| Compound | Symmetry | System | Functional | Remark | Result | lab value |
|---|---|---|---|---|---|---|
| TiCoNiSi$_6$ | I4mm, no. 107 | (1 0 0) facet, 3.7 Å film | DFT-PBE | - | vacuum work function 4.7 eV | - |
| LuAlB$_4$ | Cmmm, no. 65 | - | SCAN | doubtful: it includes the strain energy of another functional's geometry | enthalpy of formation -0.5 eV atom⁻¹ | - |
| ordered Sb$_2$S$_{1.5}$Se$_{1.5}$ | Pm, no. 6 | $\mathrm{V_{S}}^{0}$ defect (site 2 of 6), 40-atom cell | r²SCAN+D3(BJ) | - | calculated largest eigenvalue gap in the neighborhood of the Fermi level 1.001 eV; calculated E$_{LUMO}$ − E$_{HOMO}$ 1.001 eV | Sb2S1.5Se1.5 (alloy, Pnma): band gap 1.33 eV (nanostructure, optical absorption) |
| Mg$_4$Zn$_4$Te$_7$Se | Pm, no. 6 | - | DFT-PBE | - | enthalpy of formation -0.7 eV atom⁻¹ | - |
| ZrSiO$_4$ | - | (110)-cut slab, about 9 Å thick, with Se for the outermost O | HSE06@PBE | - | calculated VBM–CBM gap 2.4 eV | - |
| tetragonal YOCl | - | (1 0 0) facet, 7.8 Å film | PBE0@PBE | - | conduction band minimum below the vacuum level 1.1 eV | - |
| SiO$_2$ | - | (0001)-cut slab, about 7 Å thick | DFT-PBEsol | - | valence band maximum below the vacuum level 8.4 eV | - |
| Li2TiMoO6 | R3, #146 | Zn(Li) (6-fold site), 25% Zn | r²SCAN0 | doubtful | calculated largest eigenvalue gap in the neighborhood of the Fermi level 3.008 eV; total spin moment m$_s$ of the cell 1 Bohr magnetons; maximum spin magnetic moment on a single atom 0.828 Bohr magnetons | - |
| Nb$_2$VSi$_6$ | C222, no. 21 | neutral antisite vanadium on the Si sublattice (next to 2 Nb, 5 Si and 3 V), 36-atom cell | DFT-PBEsol | - | DOS within ~0.4 eV of E$_F$ 0.405 states/eV per atom | - |
| AlSc2N3 | Immm | C substituting for N (site 2 of 2), 6.67% C | DFT-PBE | - | a-axis lattice constant 3.095 Å; unit-cell parameter b 4.471 Å; unit-cell parameter c 9.266 Å; average bond length at the dopant site (6 nearest neighbors) 2.200 Å; per-atom volume change ΔV/V$_0$ 0.780 % | - |
| LaPt$_2$Zn | P6$_3$/mmc, no. 194 | $\mathrm{In_{Zn}}$ defect (site 1 of 3), 1 in 6 | DFT-PBEsol | - | DOS within ~0.4 eV of E$_F$ 0.470 states/eV per atom | - |
| InAg$_2$AuO$_2$ | P2$_1$/m, no. 11 | - | DFT-PBE | - | DOS within ~0.4 eV of E$_F$ 0.144 states/eV per atom | - |
| CuPt-ordered GaAs$_{0.5}$Sb$_{0.5}$ | R3m, no. 160 | (11$\bar{2}$0) facet, 6.4 Å film | optB88-vdW | - | conduction band minimum below the vacuum level 4.6 eV | - |
| Ta$_2$NbC$_3$ | P$\bar{3}$m1, no. 164 | (10$\bar{1}$0) facet, 10.9 Å film | DFT (LDA) | - | DOS within ~0.2 eV of E$_F$ 0.430 states/eV per atom | - |
| Suzuki-type Li6MgCl8 | Fm-3m | neutral Cl vacancy (5-fold site), 30-atom cell | DFT-PBEsol | - | mean outward NN displacement Δr around the defect -0.015 Å; displacement d$_{max}$ of the most displaced host atom 0.149 Å | - |
| CsZnBAs2O8 | P-1 | - | PBE0@PBE | - | calculated VBM–CBM gap 6.5 eV | - |
| Bi$_3$SbSeTe$_5$ | Cm, no. 8 | - | DFT (LDA) | doubtful: the gap is so narrow that the bands may be inverted | electron effective mass m* 0.10 m0 | - |
| Hf$_5$ZrN$_6$ | P$\bar{6}$2m, no. 189 | (10$\bar{1}$0) facet, 9.5 Å film | DFT-PBE | - | DOS within ~0.2 eV of E$_F$ 0.557 states/eV per atom | - |
| RbReN2F2 | C2/c | - | DFT-PBEsol | - | max. Γ phonon freq. (computed cell) 1001 cm^-1 | - |
| LuCoMnSi$_2$ | I$\bar{4}$m2, no. 119 | (1 0 0) facet, 3.9 Å film | PET-OMat-S (machine-learned potential) | - | E$_{surf}$ 1.8 J m⁻² | - |
| TiTaC$_2$ | R$\bar{3}$m, no. 166 | $\mathrm{Ti_{Ta}}^{0}$ defect, 28-atom cell | DFT-PBE | - | DOS within ~0.4 eV of E$_F$ 0.280 states/eV per atom | - |
| ordered Zr$_{0.5}$Ti$_{0.5}$Si$_2$ | C2/m, no. 12 | (1 1 0) facet, 10.5 Å film | DFT-PBEsol | - | vacuum work function 3.2 eV | - |
| HfSSe | P$\bar{6}$m2, no. 187 | $\mathrm{S_{i}}^{0}$ defect, 24-atom cell, from the pure elements | SCAN | doubtful: it includes the strain energy of another functional's geometry | formation energy E$_f$ 0.4 eV | - |
| VWN$_2$ | Imm2, no. 44 | $\mathrm{Vac_{W}}^{0}$ defect, 32-atom cell | DFT-r2SCAN | - | DOS within ~0.4 eV of E$_F$ 0.278 states/eV per atom | - |
| GaSe | - | 2D sheet | HSE06@PBE | - | valence band maximum below the vacuum level 6.2 eV | - |
| RuNiGe$_2$ | Pmn2$_1$, no. 31 | (1 0 0) facet, 7.9 Å film | PET-OMat-S (machine-learned potential) | - | E$_{surf}$ 1.4 J m⁻² | - |
| Ga4PAsSb2 | Cm | - | PET-OMat-S (machine-learned potential) | - | Voigt–Reuss–Hill shear modulus 34.73 GPa; VRH-averaged elastic modulus E 85.72 GPa; Poisson's ratio ν$_H$ in the Hill approximation 0.234; Vickers hardness H$_V$ from an empirical formula 5.245 GPa; longitudinal wave velocity of the polycrystalline aggregate 4.460 km/s; transverse elastic wave velocity in the polycrystal 2.628 km/s | - |
| InBPSb | P3m1, no. 156 | - | DFT-PBEsol | - | Debye temperature Θ$_D$ from the average sound velocity 352.9 K | - |
| ordered NbAs$_{0.5}$P$_{0.5}$ | Cm, no. 8 | - | PET-OMat-S (machine-learned potential) | - | B$_0$ 172 GPa | - |
| AlN | Fm$\bar{3}$m, no. 225 | (0 0 1) facet, 8.1 Å film | DFT-r2SCAN | - | valence band maximum below the vacuum level 5.0 eV | AlN (P63mc): ionisation energy 9.5 eV (air-exposed epitaxial film, unchanged after sputter and anneal, synchrotron ARUPS) |
| MoAl$_5$ | R$\bar{3}$c, no. 167 | - | DFT-PBE | - | DOS within ~0.4 eV of E$_F$ 0.250 states/eV per atom | - |
| KLiTe | P4/nmm, no. 129 | $\mathrm{Ni_{Li}}$ defect, under +1.5% of biaxial strain in the (001) plane, 1 in 8 | SevenNet-l3i5 (machine-learned potential) | - | substitutional energy 2.2 eV | - |